When wurtzite beryllium telluride (P63mc, hexagonal) is calculated with GFN1-xTB (tight binding), the mean atomic volume is 21 Å³ per atom.
When Ta2WN3 (Cm, monoclinic) is calculated with GGA-PBEsol, the mean atomic volume is 10 Å³ per atom.
When Cs2ZnCl3F2 (Amm2) is calculated with SevenNet-l3i5 (machine-learned potential), the mean atomic volume is 29 Å³ per atom.
We ran r²SCAN+rVV10 on Zn2SbBr (I-42d) and found that its mean atomic volume is 28 Å³ per atom.
When Pb2Zn3S2Se3 (R3m, rhombohedral) is calculated with HSE06 hybrid DFT, the mean atomic volume is 27 Å³ per atom.
We ran r2SCAN meta-GGA on TaAlPt3 (Cmcm) and found that its mean atomic volume is 16 Å³ per atom.
When CsNaAg2Se2 (P-3m1, trigonal) is calculated with GGA-PBEsol, the mean atomic volume is 26 Å³ per atom.
We ran DFT-LDA on ScZrRuRh (F-43m, cubic) and found that its mean atomic volume is 16 Å³ per atom.
When BePbZn2S4 (I-42m, tetragonal) is calculated with r2SCAN meta-GGA, the mean atomic volume is 21 Å³ per atom.
We ran PET-OMat-S (machine-learned potential) on CaAuLiGe2 (I-4m2, tetragonal) and found that its mean atomic volume is 20 Å³ per atom.
We ran GGA-PBEsol on Au2ZnSnTe4 (I-42m, tetragonal) and found that its mean atomic volume is 31 Å³ per atom.
When B2AsN (P-4m2, tetragonal) (+1.5% (001) biaxial strain) is calculated with GGA-PBEsol, the mean atomic volume is 10 Å³ per atom.
When SnGe2SiO8 (Cmmm, orthorhombic) is calculated with SCAN, the mean atomic volume is 10 Å³ per atom.
We ran PET-OMat-S+D3(BJ) (machine-learned potential) on InAl2SeS2 (C2/m) and found that its mean atomic volume is 24 Å³ per atom.
When TiNbWAg (Pmmm) is calculated with r²SCAN+SOC, the mean atomic volume is 17 Å³ per atom.
We ran rev-vdW-DF2 on Zr2S3Te (Pmn21, orthorhombic) and found that its mean atomic volume is 26 Å³ per atom.
When HfPd2Mn (I4/mmm, tetragonal) is calculated with r2SCAN meta-GGA, the mean atomic volume is 16 Å³ per atom.
When CuPt3Al8 (Pm-3m, cubic) is calculated with MACE-MPA-0 (machine-learned potential), the mean atomic volume is 17 Å³ per atom.
We ran HISS on rocksalt cadmium oxide (+2.4% (001) biaxial strain) and found that its mean atomic volume is 13 Å³ per atom. In experiments on unstrained CdO (Fm-3m), the volume is 12.94 Å³/atom (diffraction).
When GeSi7C2 (R3m, rhombohedral) (at p = 6 GPa) is calculated with SG4, the mean atomic volume is 15 Å³ per atom.
When K2AlGaTe4 (I-42m, tetragonal) is calculated with GGA-PBEsol, the mean atomic volume is 31 Å³ per atom.
When GaAl2BN4 (I-42m, tetragonal) (at p = 3 GPa) is calculated with r2SCAN meta-GGA, the mean atomic volume is 9 Å³ per atom.
When Ta2PdAu3 (P4mm) is calculated with AM05, the mean atomic volume is 16 Å³ per atom.
We ran r2SCAN meta-GGA on ScInN2 (Pmmn) (-3% uniaxial strain along [001]) and found that its mean atomic volume is 12 Å³ per atom.